The (100) face of monoclinic Ag2AlGaAs2I2 (C2) (12.3 Å film) was studied in DFT-r2SCAN (remark: doubtful: it includes the strain energy of another functional's geometry), where its specific surface energy equals 0.51 J m⁻².
Within DFT (LDA), the (001) surface of ReSTe (F-43m) (10.0 Å film) is found to have an electron work function of 4.75 eV.
Within PET-MAD-S 1.6 (machine-learned potential), a neutral antimony self-interstitial (Sb_i) in rhombohedral Ga2AlBSb4 (R3m) (32-atom cell, from the pure elements) is found to have an E_form of 3.09 eV.
The (10-10) face of stage-1 LiC6 (7.5 Å film) was studied in DFT-PBEsol, where its average DOS within approximately ±0.2 eV of the Fermi level equals 0.306 states/eV per atom.
Aluminum on the silicon site (AlSi) in rhombohedral Mg2SnSiO6 (R3) (1 in 4) was studied in r²SCAN+D3(BJ), where its net spin magnetisation per cell equals 0.978 μB and its maximum atom-resolved spin moment equals 0.064 μB.
Within DFT-PBEsol, the (11-20) face of trigonal PdNiAgIn2 (P3m1) (8.7 Å film) (remark: doubtful) is found to have an average DOS within approximately ±0.2 eV of the Fermi level of 0.576 states/eV per atom.
tetragonal GdCuAs2 (P4/nmm) was studied in DFT-r2SCAN, where its average DOS within approximately ±0.2 eV of the Fermi level equals 0.221 states/eV per atom and its maximum atom-resolved spin moment equals 7.023 μB.
Within WC, monoclinic K4Na4AsPCl2 (Pm) is found to have a formation energy from the elements of -0.92 eV per atom.
A film, in (001) orientation, of silver chloride (about 11 Å thick) was studied in DFT-r2SCAN, where its unit-cell edge length a equals 3.921 Å, its mean nearest-neighbour (NN) spacing equals 2.740 Å and its vertical height h between the lowest and highest atoms equals 8.484 Å.
A neutral tin vacancy defect (VSn) in monoclinic SnGeSi4 (P21) (24-atom cell) was studied in DFT-PBE, where its computed HOMO-LUMO energy gap ΔE_HL equals 0.000 eV.
The (010) face of orthorhombic AuCuSn2 (Imm2) (5.3 Å film) was studied in DFT-PBE, where its mean nearest-neighbour (NN) spacing equals 2.681 Å, its slab thickness between the outermost nuclei equals 4.774 Å and its shortest interatomic distance equals 2.453 Å.
Gold on the mercury site (AuHg) in rhombohedral PbHgS2 (R3m) (1 in 7) was studied in rev-vdW-DF2 (remark: doubtful), where its net spin magnetisation per cell equals 0.118 μB and its maximum atom-resolved spin moment equals 0.022 μB.
gamma-CuTi-type ZrAg was studied in DFT-r2SCAN (remark: doubtful: it includes the strain energy of another functional's geometry), where its formation energy from the elements equals -0.12 eV per atom.
Within DFT (LDA), hexagonal TaWTe4 (P-6m2) (remark: doubtful: it includes the strain energy of another functional's geometry) is found to have a formation energy from the elements of -0.20 eV per atom.
Within HSE06@PBE, the (110) face of orthorhombic CsYHgSe3 (Cmcm) (8.1 Å film) is found to have a computed bandgap of 3.08 eV. Measurements on bulk CsYHgSe3 (Cmcm) find a band gap of 2.54 eV (single crystal, (001) face, single-crystal optical absorption).
The (110) surface of thortveitite-type Mg2As2O7 (C2/m) (15.5 Å film) was studied in MACE-MPA-0 (machine-learned potential), where its specific surface energy equals 0.47 J m⁻².